First-principles data

[LAK] Cd₃SnSe₄ (#221): calculated E_gap = 0.0 eV
[hybrid DFT (HSE06)] WSSe (#12): calculated E_gap = 0.0 eV; vs measured: WSSe (P3m1): optical gap = 1.89 eV (film, 1 layer, 4 K, reflectance contrast and photoluminescence)
[SG4] Rb₂I₂BrCl₃ (#160): calculated E_gap = 2.0 eV
[HSEsol] Ga₃N₂As (#156), ε_biax = -2% in the (101̄0) plane: calculated E_gap = 0.0 eV
[HISS+SOC] CaCdF₄ (#123): calculated E_gap = 7.5 eV
[HSE06+D3(BJ)] Sb₂Se₂Te (#166), uniaxially strained by -1% along [0001]: calculated E_gap = 0.5 eV
[r2SCAN+D3(BJ)-ATM] CN₆O (#62), at a pressure of 8 GPa: calculated E_gap = 3.6 eV
[r2SCANh+SOC] LaTaO₄ (#88), ε_biax = +1.2% in the (001) plane: calculated E_gap = 6.1 eV
[hybrid DFT (HSE06)] wurtzite AlN (P63mc), -1% uniaxial strain along [0001]: calculated E_gap = 5.6 eV; vs measured: unstrained AlN (wurtzite, P63mc): band gap = 6.2 eV (300 K, direct)
[DFT (r2SCAN)] RuIr (#129): calculated E_gap = 0.0 eV
[r2SCAN+SOC] HfGeSe (#129): calculated E_gap = 0.0 eV
[DFT (LDA)] Li₄CuNF₂ (#71): calculated E_gap = 0.5 eV
[rev-vdW-DF2] Ba₃Ti₂S₆ (#139), +1% biaxial (001) strain at constant perpendicular cell length: calculated E_gap = 0.0 eV
[hybrid DFT (HSE06)] InAl3GaPAs4 (Cm): calculated E_gap = 2.0 eV
[DFT-PBEsol] BaSr3Al8 (P3m1), on the lattice of BaCa3Al8: calculated E_gap = 0.0 eV
[hybrid DFT (HSE06)] AgBi₃S₆ (#2), uniaxially strained by -1.6% along [010]: calculated E_gap = 0.0 eV